{"compound": "delta-lithium aluminate", "system": "(110) facet, 8.2-Å-thick slab", "method": "DFT (r2SCAN)", "electron affinity [eV]": 1.61}
{"compound": "rhombohedral Te₂As₂Se", "space_group": "R-3m, no. 166", "system": "two-dimensional (2D) nanosheet, 1 monolayer", "method": "HSE03", "electron affinity [eV]": 3.94}
{"compound": "Sr2LuBiO6", "space_group": "P21/c", "system": "(010) surface, 8.9 Å film", "method": "hybrid DFT (HSE06)", "electron affinity [eV]": 4.09}
{"compound": "Na3SbCo2O6", "space_group": "C2/m", "system": "(010) surface, 9.1 Å film", "method": "r2SCAN+rVV10", "electron affinity [eV]": 2.58}
{"compound": "orthorhombic Pb₄CdS₅", "space_group": "Immm, no. 71", "system": "(100) facet, 8.2-Å-thick slab", "method": "hybrid DFT (HSE06)", "electron affinity [eV]": 3.03}
{"compound": "CuBiSeTe", "system": "neutral Se-on-Te antisite in a sheet, 32-atom cell", "method": "vdW-DF3-opt2", "electron affinity [eV]": 5.03}
{"compound": "tetragonal RbAuC₂", "space_group": "P4/mmm, no. 123", "system": "(110) facet, 9.5-Å-thick slab", "method": "SCAN", "electron affinity [eV]": 2.68}
{"compound": "InSbGeTe4", "space_group": "R3m", "system": "sheet, 2 layers", "method": "r2SCAN+rVV10", "remark": "doubtful", "electron affinity [eV]": 4.36}
{"compound": "trigonal GeS (germanium monosulfide)", "space_group": "P3m1, no. 156", "system": "two-dimensional (2D) nanosheet, 1 monolayer", "method": "rVV10", "remark": "doubtful", "electron affinity [eV]": 4.20, "experimental value": "GeS (Pnma): electron affinity 4.11 eV (photoemission ionisation energy minus band gap)"}
{"compound": "Bi₂Sb₂Ga₂Te₉", "system": "two-dimensional (2D) nanosheet", "method": "DFT-PBEsol", "electron affinity [eV]": 4.26}
{"compound": "CaHOF", "space_group": "Pmn21", "system": "(100) surface, 10.6 Å film", "method": "hybrid DFT (HSE06)", "electron affinity [eV]": 1.17}
{"compound": "monoclinic MoTlOI₄", "space_group": "C2, no. 5", "system": "two-dimensional (2D) nanosheet, layer count 3", "method": "HISS", "remark": "not the ground state", "electron affinity [eV]": 4.99}